Computed values

At the SevenNet-l3i5 (machine-learned potential) level, NiAuSn8 (C222) (+1.2% biaxial strain in the (100) plane) shows an energy relative to the unstrained cell of 1.014 meV/atom and a mean in-plane stress, positive in tension of 0.541 GPa.

At the DFT (PBEsol) level, LaInO3 (R-3c) (+2% uniaxial strain along [0001]) shows an energy relative to the unstrained cell of 2.488 meV/atom and a uniaxial stress, positive in tension of 2.881 GPa.

According to GFN1-xTB (tight binding), TaW3S8 (Pmm2) (-3% biaxial strain in the (010) plane) has a density of states within about 0.4 eV of the Fermi level of 0.371 states/eV per atom, an energy relative to the unstrained cell of 23.04 meV/atom and a mean in-plane stress, positive in tension of -7.738 GPa.

At the r2SCAN meta-GGA level, Hf2ZrTiSi4 (Pm) (+4.5% biaxial strain in the (001) plane, other dimensions held) shows a calculated band gap of 0.00 eV.

According to DFT (PBE), BaFe4Sb12 (Im-3) has a density of 7.649 g/cm³, a mean distance to the nearest neighbour of 2.630 Å, a lattice constant a of 9.248 Å and a mean distance from the Ba site to its 12 nearest neighbours of 3.475 Å. As measured, it has a = 9.201 Å (polycrystal, powder X-ray diffraction).

At the DFT (PBEsol) level, ordered Sn0.0625Ge0.0625Si0.875 (P-42m) (+3% uniaxial strain along [001]) shows a volume of 21.2 Å³ per atom.

According to SevenNet-0+D3(BJ) (machine-learned potential), Y2GaAlO6 (R3) has a bulk modulus of 148 GPa.

At the DFT (PBE) level, HfSiC2 (P63mc) shows an elastic Debye temperature of 397.0 K.

At the DFT (PBE) level, Ag2NiSn (Pmm2) (+1.5% biaxial strain in the (001) plane) shows a density of states within about 0.2 eV of the Fermi level of 0.538 states/eV per atom, an energy relative to the unstrained cell of 2.297 meV/atom and a mean in-plane stress, positive in tension of 1.356 GPa.

At the r2SCAN meta-GGA level, fluorite-type lutetium dihydride (Fm-3m) shows a volume of 10.4 Å³ per atom. Experimentally, it has a volume of 10.62 Å³/atom (diffraction).

According to LAK, MnVO3 (R3c) has a magnetic moment of 1.20 μB per atom.

At the SevenNet-l3i5 (machine-learned potential) level, Cu2AuCl3 (P-3m1) (remark: without LO-TO splitting) shows a highest zone-center phonon of 221 cm⁻¹.

At the DFT-LDA level, Nb2W2Mo (C2/m) (-3% biaxial strain in the (001) plane) shows a longest distance from Mo to its first shell of neighbours of 2.858 Å and a strain normal to the (001) plane of 3.868 %.

At the DFT (PBEsol) level, InAlCO (P63mc) (remark: without LO-TO splitting) shows a highest zone-center phonon of 789 cm⁻¹.

According to PET-OMat-S (machine-learned potential), VNiAg (Imm2) has a volume of 13.8 Å³ per atom.

At the rigid-ion Morse (force field) level, BaTiO3 (barium titanate) (Amm2) (+2.4% biaxial strain in the (100) plane) (remark: doubtful) shows an energy relative to the unstrained cell of 8.849 meV/atom and a mean in-plane stress, positive in tension of 4.476 GPa.

At the DFT (PBE) level, Au3Cu (Pm-3m) (+0.5% biaxial strain in the (001) plane) shows a lowest optical phonon at the zone centre (negative if imaginary) of 76.29 cm⁻¹.

According to DFT (PBE), TaRuN2 (P-3m1) has a density of 12.35 g/cm³, a mean distance to the nearest neighbour of 2.174 Å, a lattice constant a of 5.855 Å, a lattice constant c of 5.618 Å and a mean distance from the Ru site to its 6 nearest neighbours of 2.205 Å.

At the DFT-LDA level, ZrIr4Zn (F-43m) (at 1.5 GPa) shows a lattice constant a of 7.235 Å, a density of 16.23 g/cm³, a mean distance to the nearest neighbour of 2.698 Å, a shortest distance from Zn to its first shell of neighbours of 2.998 Å, a longest distance from Zn to its first shell of neighbours of 3.133 Å and a change in volume of -0.549 %.

At the PW91 level, L10 NiFe (P4/mmm) (at 20 GPa) shows a density of states within about 0.2 eV of the Fermi level of 0.579 states/eV per atom, a mean Fermi velocity of 4.975 10⁵ m/s, a spin polarisation near the Fermi level of -33.55 % and a largest spin moment on one atom of 2.585 μB. Experiment gives NiFe (alloy, Fm-3m) at ambient pressure an ordered moment of 2.6 μB (for Fe, neutron diffuse scattering).

At the r2SCAN meta-GGA level, Ag2AlGaSe4 (I-4) shows a formation energy of -0.64 eV per atom.

According to MACE-MPA-0+D3(BJ) (machine-learned potential), ordered AlSe0.875S0.125 (Cm) has a volume of 24.2 Å³ per atom.

At the DFT-LDA level, GeSi2 (Imma) (at 1.5 GPa) shows a lowest optical phonon at the zone centre (negative if imaginary) of 104.0 cm⁻¹.

According to DFT (PBEsol), β-gallium oxide has a shear modulus (Hill average) of 72.87 GPa and a Young's modulus (Hill average) of 191.2 GPa. As measured, it has a shear modulus of 88 GPa (β, Voigt average from measured single-crystal stiffnesses) and a Young's modulus of 228 GPa (β, Voigt average from measured single-crystal stiffnesses).